| compound | space group | case | method | remark | result | measured |
|---|---|---|---|---|---|---|
| rock salt PbPo | - | (110) face, thickness t = 9.3 Å | TASK | - | calculated smallest direct gap 1.505 eV | - |
| SSeSi | P2_1/c, no. 14 | sheet, 1-layer-thick film | HSE06+D3 | - | calculated smallest direct gap 4.104 eV | - |
| Ga2GeBi | I-42d | (110) surface, 8.5 Å film | HSE06 | - | calculated band gap 0.00 eV | - |
| Mo3Ta4 | R3m, no. 160 | (11-20) face, thickness t = 9.1 Å | r2SCAN | - | surface energy 2.77 J/m2 | - |
| Al3Pd2U | P6/mmm, no. 191 | - | PBEsol | not the ground state | density of states within about 0.4 eV of the Fermi level 1.317 states/eV per atom; spin polarisation near the Fermi level 64.41 %; largest spin moment on one atom 1.938 μB | ordered moment = 0.85 μB (hexagonal, for U) |
| ordered Sn0.4375Ge0.5625 | Cm, no. 8 | neutral Sn monovacancy (VSn) (site 4 of 7), 48-atom supercell | vdW-DF3-opt1 | - | calculated gap between filled and empty levels 0.000 eV | - |
| Cu3Ni | I4/mmm, no. 139 | neutral Cu-on-Ni antisite (CuNi), Cu-rich limit, 32-atom supercell | MACE-MPA-0 (machine-learned potential) | - | defect formation energy -0.03 eV | - |
| ordered Nb0.75Ta0.25CoSi | Pmm2, no. 25 | - | PET-OMat-S (machine-learned potential) | - | volume 13.8 Å³/atom | - |
| Ag2In | Pnma, no. 62 | (010) face, thickness t = 4.2 Å | HISS | doubtful: it includes the strain energy of another functional's geometry | surface energy 0.75 J/m2 | - |
| AcClO | P4/nmm, no. 129 | neutral Ac monovacancy (VAc), 24-atom supercell | mBJ | - | calculated widest gap near the Fermi level 3.085 eV; calculated gap between filled and empty levels 0.381 eV | - |
| Pt3Ta | Pmmn, no. 59 | - | PET-OMAD-S (machine-learned potential) | - | volume 15.3 Å³/atom | volume = 15.39 Å³/atom (diffraction) |
| Ga3Ir2Mg3Rh | P-62m, no. 189 | - | LDA | doubtful | density of states within about 0.2 eV of the Fermi level 0.377 states/eV per atom | - |
| cubic GeMg2 | - | (111) face, thickness t = 3.7 Å | r2SCAN | - | mean distance to the nearest neighbour 2.705 Å; distance between the film's outermost nuclei 1.535 Å; shortest distance between two atoms 2.705 Å | - |
| InMg3Zn2 | - | (110) film, film thickness ~9 Å, plane indexed on the ordered lattice, Li replacing the outermost Mg atoms | r2SCAN | - | work function 3.65 eV | - |
| Ba4Cl4Si | C2/m, no. 12 | (110) face, thickness t = 13.2 Å | MS1 | doubtful: it includes the strain energy of another functional's geometry | surface energy 0.43 J/m2 | - |
| AuBaO2 | R-3m, no. 166 | (11-20) face, thickness t = 4.2 Å | r2SCAN | - | work function 4.76 eV | - |
| cubic SnTe | - | N on the Te site (NTe), 1 out of 16 | r2SCAN+SOC | doubtful: it includes the strain energy of another functional's geometry | substitution energy 2.12 eV | - |
| Ag2GeHgSe2Te2 | Fmm2, no. 42 | (110) face, thickness t = 15.3 Å | HSE06 | doubtful: it includes the strain energy of another functional's geometry | surface energy 0.19 J/m2 | - |
| Pt2Ta5Ti | P-4m2, no. 115 | neutral Ta-on-Ti antisite (TaTi), 32-atom supercell | r2SCAN | - | mean outward shift of the defect site's first shell of neighbours 0.009 Å; largest shift of a host atom 0.028 Å | - |
| NiO4Te | Imma, no. 74 | - | PBEsol+DMFT | not the ground state | largest lasting moment of a d shell in the paramagnet 1.876 μB; largest instantaneous moment of a d shell 1.913 μB | - |
| Nb14RhW | Cmmm, no. 65 | neutral He in an interstitial position (He(i)), relative to the pure elements, supercell of 32 atoms | r2SCAN+SOC | doubtful: it includes the strain energy of another functional's geometry | defect formation energy 3.25 eV | - |
| SrTiF6 | Fm-3m | - | PBEsol | doubtful | hole mass (harmonic mean over directions) 6.208 m_e | - |
| O2Si | P1, no. 1 | Mg on the Si site (MgSi) (site 2 of 4), 1 out of 8 | PBEsol | - | onset of strong absorption (10 per μm) 7.472 eV; reflectance at 589 nm 1.941 %; refractive index at 589 nm 1.188; extinction coefficient at 589 nm 0.242; refractive index at 193 nm 1.614; extinction coefficient at 193 nm 0.023 | - |
| CoMnNi2Pt2 | P2/m, no. 10 | (001) face, thickness t = 6.3 Å | r2SCAN | - | mean distance to the nearest neighbour 2.558 Å; distance between the film's outermost nuclei 4.179 Å; shortest distance between two atoms 2.547 Å | - |